ordered In₀.₄Ga₀.₆P₀.₂As₀.₈(010) surface (space group Imm2), film thickness 10.2 Å; DFT (PBEsol); computed smallest direct gap: 0.859 eV
BaMgS2 (space group Pnma), (100) surface, 3.6 Å film; HISS+SOC; computed smallest direct gap: 3.638 eV
SrZnOTe(11-20) surface (space group P6₃mc), film thickness 4.2 Å; HISS; computed smallest direct gap: 3.932 eV
Cs₂YbCl₄ (space group I4/mmm); HISS; computed smallest direct gap: 3.430 eV
BiSb₃S₃Te₃ (space group Pm); HISS+SOC; computed smallest direct gap: 0.463 eV; hole mass (harmonic mean over directions): 0.132 m_e
BiInS₃(001) surface (space group Pnma), film thickness 19.5 Å; DFT (PBEsol); computed smallest direct gap: 1.608 eV [lab value: BiInS3 (Pnma): band gap 1.3 eV (film, 500 nm, optical absorption)]
Na2TiO3, (001) film, about 8 Å thick, with Li for the outermost Na; hybrid DFT (HSE06); computed smallest direct gap: 5.311 eV
MgSnZn₂O₄ (space group Cm); hybrid DFT (HSE06); computed smallest direct gap: 2.664 eV